Computed values

PBEsol gives ZnRu2W (Fm-3m, cubic) (at 5 gigapascals) a cell volume per atom of 13.6 Å³ per atom.
PBEsol predicts that TlAgCs2Cl5F (I4mm, tetragonal) has a cell volume per atom of 27.1 Å³ per atom.
r2SCAN+rVV10 predicts that SnHgCu2Se2Te2 (Fmm2, orthorhombic) has an E_f of -0.22 eV per atom.
PET-OMAD-S (machine-learned potential) predicts that NiTiZr2 (P4/mmm, tetragonal) has a modulus of rigidity (Hill average) of 33.63 GPa, a modulus of elasticity (Hill average) of 91.46 GPa, an elastic constant C11 of 155.4 GPa, an elastic constant C12 of 89.89 GPa, an elastic constant C13 of 94.37 GPa and an elastic constant C33 of 119.0 GPa.
r2SCAN predicts that Al3RhS6 (R-3, rhombohedral) has a hole effective mass (harmonic mean over directions) of 2.374 m_e.
Experimentally, GaAl2N3 (alloy, P63mc) has a band gap of 4.87 eV (film, optical transmittance and reflectance). DD-PBE0 predicts that GaAl2N3 (Imm2) has a calculated lowest direct bandgap of 5.045 eV.
rVV10 gives Sn3Ge2S10 (P-3m1, trigonal) a cell volume per atom of 22.3 Å³ per atom.
optB86b-vdW+U gives ZnHg3CdTe5 (R3m, rhombohedral) a cell volume per atom of 34.1 Å³ per atom.
HISS predicts that SnRh2Y (I4/mmm, tetragonal) ([110]–[001] shear strain: +1.5%) has a DOS within ~0.2 eV of EF of 0.231 states/eV per atom, a mean Fermi velocity ⟨vF⟩ of 8.291 10⁵ m/s, a strain-induced change in total energy of 0.893 meV/atom and a shear component of the stress tensor of 1.125 GPa.
As measured, unstrained ZnP2 (P41212) has a smallest direct gap of 2.46 eV (optical spectra). DD-r2SCANH predicts that red ZnP2 ([001]–[100] shear strain: +4.5%) has a calculated lowest direct bandgap of 2.346 eV.
r2SCAN+D3(BJ) predicts that Pt4HfSe9Te (P3m1, trigonal) (+1.6% (0001) biaxial strain) has a lattice constant a of 3.805 angstrom, a lattice parameter c of 26.82 angstrom, a density ρ of 8.870 g/cm3, an average nearest-neighbor distance of 2.570 angstrom, a minimum distance from Te to its nearest neighbors of 2.871 angstrom and a longest Te–X distance (X = first-shell neighbor) of 2.871 angstrom.
r2SCAN predicts that AlGaYN3 (P6_3mc, hexagonal) has a cell volume per atom of 13.2 Å³ per atom.
r2SCAN predicts that W4Ti5 (P-3m1, trigonal) has a DOS within ~0.2 eV of EF of 1.198 states/eV per atom.
optB88-vdW predicts that WMoNaCs3O8 (P3m1, trigonal) (under biaxial strain of +1% in the (0001) plane, other dimensions fixed) has a calculated bandgap of 4.65 eV.
HSE06 predicts that Sn2W2SSe7 (P3m1, trigonal) has a calculated bandgap of 0.00 eV.
PET-MAD-S 1.6 (machine-learned potential) gives AuAt (F-43m, cubic) a cell volume per atom of 37.0 Å³ per atom.